- hcp Al, +1.6% uniaxial strain along [0001], other dimensions held: r2SCAN meta-GGA (remark: doubtful: the k-mesh, or the interpolation on it, may be too coarse) strain energy per atom 2.943 meV atom⁻¹, σ (uniaxial, tension positive) 2.958 GPa
- Nb2Mo2AgCu3 (space group P4mm): DFT-LDA density of states within about 0.2 eV of the Fermi energy 0.798 states/eV per atom
- Zn3SeTe2 (space group C222): HSE06 hybrid DFT calculated bandgap energy 1.2 eV
- ZrRhAl5 (space group P4/mmm): AM05 formation energy per atom -0.6 eV per atom
- MnSeO5 (space group C2/c): HSE06 hybrid DFT largest atomic spin magnetic moment 2.815 Bohr magnetons
- NiPt (space group P2/m): HSE06 hybrid DFT total magnetic moment per atom 0.7 μB/atom; vs observed: Ni0.5Pt0.5 (alloy, Fm-3m): saturation moment per atom = 0.22 μB (average moment per atom)
- TaMo2Te6 (space group C2/m): PET-OMat-S (machine-learned potential) (remark: doubtful: it includes the strain energy of another functional's geometry) formation energy per atom -0.2 eV per atom
- Mn4Si7 (space group P-4c2), -0.8% uniaxial strain along [001]: r2SCAN meta-GGA unit cell dimension a 5.465 angstrom, c-axis length 17.01 angstrom, mass density 5.444 g/cm^3, mean NN distance 2.289 angstrom, d_min(Si–first shell) 2.272 angstrom, longest Si bond length in the first coordination shell 2.877 angstrom; vs observed: unstrained Mn4Si7 (tetragonal Mn4Si7 type, P-4c2): density = 5.186 g/cm³; unstrained Mn4Si7 (tetragonal, P-4c2): a = 5.525, c = 17.463 Å
- Fe3CoPtNi7 (space group Pmmm), -1% biaxial strain in the (001) plane: r2SCAN meta-GGA total magnetic moment per atom 1.4 μB/atom
- La2Y4Li5Ag (space group I4/mmm): GGA-PBEsol V/N 25 A^3/atom
- Sr2LaTaO6 (space group C2/m), -2% biaxial strain in the (001) plane: r2SCAN meta-GGA harmonic mean of the directional hole effective masses 2.753 m_0, strain energy per atom 7.062 meV atom⁻¹, average in-plane stress (tensile positive) -3.617 GPa
- Co2WSi3 (space group P-4m2), -0.8% biaxial strain in the (001) plane: HSE06 hybrid DFT strain perpendicular to the (001) plane 0.632 %
- Ba4Zn6TlGaSn8 (space group I-42m): HSE06 hybrid DFT V/N 27 A^3/atom
- Zr3InN2 (space group P6_3/mmc): HSE06 hybrid DFT (remark: doubtful: it includes the strain energy of another functional's geometry) formation energy per atom -1.4 eV per atom
- In5P2Bi2Sb (space group C2), -1.5% biaxial strain in the (001) plane: GGA-PBEsol strain energy per atom 3.937 meV atom⁻¹, average in-plane stress (tensile positive) -1.204 GPa
- Be3ZnS3Te (space group Pm): GGA-PBEsol V/N 17 A^3/atom
- ZnSc4As4S (space group R3m), -1.5% uniaxial strain along [11-20]: r2SCAN meta-GGA V/N 27 A^3/atom
- HfNbMoS6 (space group R3): OFR2 (remark: not the ground state) density of states within about 0.2 eV of the Fermi energy 0.496 states/eV per atom, spin polarization around the Fermi energy 13.37 %, largest atomic spin magnetic moment 1.372 Bohr magnetons
- AuSe2Br6 (space group P-1), at 1 GPa: r²SCAN+D3(BJ) unit cell dimension a 4.128 angstrom, b-axis length 7.611 angstrom, c-axis length 8.711 angstrom, mass density 5.303 g/cm^3, mean NN distance 2.406 angstrom, d_min(Br–first shell) 2.332 angstrom
- AlBiS (space group Cmc2_1), -3% biaxial strain in the (001) plane: r2SCAN meta-GGA unit cell dimension a 3.348 angstrom, b-axis length 14.96 angstrom, c-axis length 6.309 angstrom, mass density 5.634 g/cm^3, mean NN distance 2.410 angstrom, d_min(Al–first shell) 2.253 angstrom
- Ti8C2N3 (space group C2/m), at 3 GPa: v2-sregTM density of states within about 0.4 eV of the Fermi energy 0.510 states/eV per atom
- Gd4BiSbN4 (space group P4/mmm), on the lattice of Gd4BiSbO4: BEEF-vdW density of states within about 0.2 eV of the Fermi energy 0.519 states/eV per atom, spin polarization around the Fermi energy 57.84 %, largest atomic spin magnetic moment 6.662 Bohr magnetons
- MnFe3Al4 (space group P4/mmm): r²SCAN+rVV10 shear modulus (VRH average) 98.44 GPa, Hill-averaged Young's modulus 241.3 GPa, elastic stiffness c11 259.9 GPa, elastic stiffness c12 91.66 GPa, elastic stiffness c13 104.6 GPa, elastic stiffness c33 202.7 GPa
- Fe2IrB3 (space group R32): GGA-PBEsol elastic stiffness c33 687.7 GPa, elastic stiffness c44 198.8 GPa, polycrystalline Poisson's ratio ν (Hill average) 0.292, longitudinal sound velocity vl (polycrystalline) 7.045 km/s, vt (polycrystal) 3.819 km/s, ΘD (elastic) 613.5 K